Formula  Space group  System  experimental value  Functional  Remark  Result
Ta  Im-3m, #229  -  -  GGA-PBE  -  density of states N(E) averaged over approximately E_F ± 0.2 eV 1.351 states/eV per atom; Fermi-surface average of v_F 5.874 10⁵ m/s
LaNbSe4  P-4m2, #115  -  -  GGA-PBE  -  density of states N(E) averaged over approximately E_F ± 0.2 eV 0.267 states/eV per atom
TiNi2Au  Fm-3m  -  -  r²SCAN  -  density of states N(E) averaged over approximately E_F ± 0.2 eV 0.938 states/eV per atom; Fermi-surface average of v_F 3.433 10⁵ m/s
hexagonal Pt2Si  -  -  -  GGA-PBEsol  -  density of states N(E) averaged over approximately E_F ± 0.2 eV 0.198 states/eV per atom
Ga2NP  P-3m1, #164  -  -  WC  -  density of states N(E) averaged over approximately E_F ± 0.2 eV 0.327 states/eV per atom; Fermi-surface average of v_F 9.078 10⁵ m/s
Na2YBiSb  P4/nmm  -  -  r²SCAN  -  density of states N(E) averaged over approximately E_F ± 0.2 eV 0.137 states/eV per atom
Si5C3Ge2  Imm2  +3% uniaxial strain along [001]  -  r²SCAN  -  density of states N(E) averaged over approximately E_F ± 0.2 eV 0.142 states/eV per atom
Co  Fm-3m, #225  -  Co (cubic close-packed (fcc), nanocrystalline, Fm-3m): ordered moment = 1.8 μB (film, 21.6 nm, for Co, 300 K, SQUID magnetometry)  r²SCAN  -  density of states N(E) averaged over approximately E_F ± 0.2 eV 0.662 states/eV per atom; Fermi-surface average of v_F 5.408 10⁵ m/s; spin polarization ratio near the Fermi energy -60.76 %; largest atomic spin magnetic moment 1.968 μ_B
Ga2AlPSb2  P3m1, #156  biaxially strained by +2.25% in the (0001) plane, cell otherwise fixed  -  r2SCAN+rVV10  -  density of states N(E) averaged over approximately E_F ± 0.2 eV 0.038 states/eV per atom
HfZrAs2Br2  -  2D sheet  -  RPBE  doubtful  density of states N(E) averaged over approximately E_F ± 0.2 eV 0.202 states/eV per atom
ThCr2Si2-type BaRh2As2  I4/mmm, #139  ε = +2% along [100], all other strain components zero  -  r²SCAN  -  density of states N(E) averaged over approximately E_F ± 0.2 eV 0.723 states/eV per atom; strain-induced change in total energy 3.989 meV atom⁻¹; uniaxial stress σ (positive in tension) 2.885 GPa
W5Mo  Cmmm, #65  ε = -3% along [100], all other strain components zero  -  GGA-PBEsol  doubtful: the k-mesh, or the interpolation on it, may be too coarse  density of states N(E) averaged over approximately E_F ± 0.2 eV 0.506 states/eV per atom
FeCo2Pd  P4/mmm, #123  -  -  GGA-PBEsol  -  density of states N(E) averaged over approximately E_F ± 0.2 eV 0.918 states/eV per atom; Fermi-surface average of v_F 3.418 10⁵ m/s; spin polarization ratio near the Fermi energy -65.36 %; largest atomic spin magnetic moment 2.765 μ_B; polarization-averaged intraband plasma energy 6.247 eV; intraband plasma energy for polarisation parallel to the basal plane 6.206 eV
BAlAsSb  R3m, #160  -  -  rSCAN  -  density of states N(E) averaged over approximately E_F ± 0.2 eV 0.140 states/eV per atom
CaLu2ZrCu4  R-3m, #166  uniaxially strained by +1.5% along [0001]  -  PW91  -  density of states N(E) averaged over approximately E_F ± 0.2 eV 0.750 states/eV per atom
SnSTe  P21/m  +3% biaxial strain in the (010) plane, other dimensions held  -  PBE+D3(BJ)  -  density of states N(E) averaged over approximately E_F ± 0.2 eV 0.236 states/eV per atom; strain-induced change in total energy 9.783 meV atom⁻¹; mean in-plane stress σ_∥ (positive = tensile) 1.861 GPa
Hf2Zr2C3N  R3m, #160  uniaxially strained by +2% along [0001]  -  SCAN  -  density of states N(E) averaged over approximately E_F ± 0.2 eV 0.157 states/eV per atom
HfW  Pm-3m, #221  -  -  r²SCAN  -  density of states N(E) averaged over approximately E_F ± 0.2 eV 1.510 states/eV per atom; Fermi-surface average of v_F 5.169 10⁵ m/s; relative energy E_rel (reference: P4/mmm structure) -137.0 meV atom⁻¹
LaLi2In  Fm-3m  at 0.5 GPa  -  AM05  -  density of states N(E) averaged over approximately E_F ± 0.2 eV 0.275 states/eV per atom; Fermi-surface average of v_F 3.706 10⁵ m/s
CsCl-type IrAl  -  under 1.5 GPa  -  GGA-PBEsol  doubtful  density of states N(E) averaged over approximately E_F ± 0.2 eV 0.262 states/eV per atom
NbWCN  P3m1, #156  -  -  GGA-PBE  -  density of states N(E) averaged over approximately E_F ± 0.2 eV 0.247 states/eV per atom; Fermi-surface average of v_F 3.915 10⁵ m/s
Ni4MgGe  P-6m2  -  -  LAK  -  density of states N(E) averaged over approximately E_F ± 0.2 eV 0.623 states/eV per atom
α-Ti  P6_3/mmc, #194  -  shear modulus = 45 GPa (polycrystal, 298 K, commercial purity, grade 1, typical, torsion), Young's modulus = 116 GPa (ultrasonic pulse-echo), C11 = 160 GPa (single crystal), C12 = 92 GPa (α, hexagonal close-packed, single crystal, 298 K, adiabatic), C13 = 69 GPa (α, hexagonal close-packed, single crystal, 298 K, adiabatic)  GGA-PBE  -  density of states N(E) averaged over approximately E_F ± 0.2 eV 1.091 states/eV per atom; isotropic shear modulus μ (Hill approximation) 45.33 GPa; Young's modulus (Voigt–Reuss–Hill average) 119.8 GPa; elastic stiffness coefficient c11 171.3 GPa; elastic stiffness coefficient c12 84.78 GPa; elastic stiffness coefficient c13 75.48 GPa
BaPbNb2O6  P4mm  +2% biaxial strain in the (001) plane  -  GGA-PBE  -  density of states N(E) averaged over approximately E_F ± 0.2 eV 0.299 states/eV per atom
TaTi3Si2Ge2  Pmmm, #47  uniaxially strained by +1.5% along [010]  -  r²SCAN  -  density of states N(E) averaged over approximately E_F ± 0.2 eV 0.537 states/eV per atom; strain-induced change in total energy 1.230 meV atom⁻¹; uniaxial stress σ (positive in tension) 1.910 GPa
Be2YNbSi2  P-3m1  +2% biaxial strain in the (0001) plane  -  GGA-PBE  -  density of states N(E) averaged over approximately E_F ± 0.2 eV 0.224 states/eV per atom; strain-induced change in total energy 10.26 meV atom⁻¹; mean in-plane stress σ_∥ (positive = tensile) 5.368 GPa
Ti2ZrCN2  P3m1, #156  uniaxially strained by +2% along [1-100]  -  WC  -  density of states N(E) averaged over approximately E_F ± 0.2 eV 0.384 states/eV per atom
AgSn  P3m1, #156  -  -  LDA  doubtful  density of states N(E) averaged over approximately E_F ± 0.2 eV 0.349 states/eV per atom
ZrHg3  Pm-3m, #221  -  -  r2SCAN+rVV10  -  density of states N(E) averaged over approximately E_F ± 0.2 eV 0.826 states/eV per atom; Fermi-surface average of v_F 3.986 10⁵ m/s
Ag6AlBi  Pmm2  +1.5% uniaxial strain along [010]  -  r²SCAN  -  density of states N(E) averaged over approximately E_F ± 0.2 eV 0.272 states/eV per atom
MnCoPdNi  Pmmm, #47  -  -  r²SCAN  -  density of states N(E) averaged over approximately E_F ± 0.2 eV 0.533 states/eV per atom; Fermi-surface average of v_F 4.624 10⁵ m/s; spin polarization ratio near the Fermi energy -49.25 %; largest atomic spin magnetic moment 3.817 μ_B
HfZrSe2Te2  -  2D sheet  -  GGA-PBE  -  density of states N(E) averaged over approximately E_F ± 0.2 eV 0.160 states/eV per atom